Mn5(AsO4)3Cl (P63/m): calculated and measured properties

### Volume
| source | value | notes |
|---|---|---|
| measured | 12.53 Å³/atom | 296 K, diffraction |
| r2SCAN+U | 12.61 Å³/atom | calculated |